Compound; Symmetry; Case; Method; Remark; Electronic part of the relative permittivity (εel); measured
gadolinium orthoaluminate perovskite; -; r²SCAN-relaxed geometry; hybrid DFT (HSE06); on the structure from r²SCAN; 3.92; -
antiferroelectric orthorhombic lead hafnium oxide; -; -; revPBE; -; 5.90; -
chalcopyrite cadmium silicon diarsenide; -; -; DFT (r2SCAN); -; 11.4; electronic permittivity 11.6 (in the basal plane)
rutile titanium(IV) oxide; P4₂/mnm, #136; -; r²SCAN+D3; -; 6.99; electronic permittivity 6.34 (average over crystal directions)
orthorhombic BiMn₂O₅; Pbam, #55; -; PBE+D3; -; 10.2; -
wakefieldite (yttrium vanadate); -; -; PBE+D3; -; 4.24; -
rhombohedral perovskite praseodymium orthoaluminate; -; -; BLYP; -; 4.48; -
1T-zirconium disulphide; -; -; RPBE; it relaxed far from the starting structure; 6.35; electronic permittivity 9.23 (CdI2 type, in the basal plane, 298 K, infrared reflectance)
perovskite barium metastannate; -; -; RPBE; -; 5.52; electronic permittivity 4.3 (cubic perovskite, single crystal, 300 K, spectroscopic ellipsometry)
rutile-type manganous fluoride; -; r²SCAN-relaxed geometry; hybrid DFT (HSE06); on the structure from r²SCAN; 2.29; electronic permittivity 2.25 (rutile, single crystal, along c, infrared reflectivity)
cristobalite-type boron orthophosphate; -; r²SCAN-relaxed geometry; r²SCAN with independent particles and r²SCAN's gap; -; 2.61; electronic permittivity 2.7 (tetragonal I-4, single crystal, in the basal plane, 300 K, FTIR reflectivity)
cubic strontium titanium trioxide; Pm3̄m, #221; -; hybrid DFT (HSE06); -; 5.07; electronic permittivity 5.8 (powder, infrared reflectivity fit)
orthorhombic BaFeF₄; Cmc2₁, #36; -; PBE+D3; -; 2.80; -
rock salt lithium chloride; Fm3̄m, #225; -; HSEsol; -; 2.91; electronic permittivity 2.68
DyGG garnet; -; -; r²SCAN0; -; 3.52; -
TlTiO(PO4); Pna21; -; r²SCANh; -; 4.00; -
cubic zinc telluride; F4̄3m, #216; geometry: r2SCAN-rVV10; r²SCAN+rVV10 with independent particles and G0W0's gap; -; 7.08; electronic permittivity 7.3 (cubic, 300 K)
Bi3FeMo2O12; C2/c; on the r2SCAN+U structure; hybrid DFT (HSE06); on the structure from r²SCAN+U; 5.10; -
Na2W2O7; Cmce; -; BLYP; -; 3.13; -
rock-salt SnTe; Fm-3m; -; hybrid DFT (HSE06); -; 43.8; electronic permittivity 46.3 (cubic, 298 K)
orthorhombic YFeO3; Pnma; -; revPBE; -; 10.2; -
weissbergite (thallium antimony disulfide); P1̄, #2; -; r²SCAN+D3; -; 9.03; electronic permittivity 10.732 (300 K, refractive index dispersion)
rock-salt CsF; Fm-3m; on the r2SCAN structure; r²SCAN with spin-orbit coupling, by independent particles and with the shift to HSE06's gap; -; 2.30; electronic permittivity 2.16 (293 K)
rock-salt CaSe; Fm-3m; -; PBE+D3; -; 5.73; electronic permittivity 5.1 (rock-salt)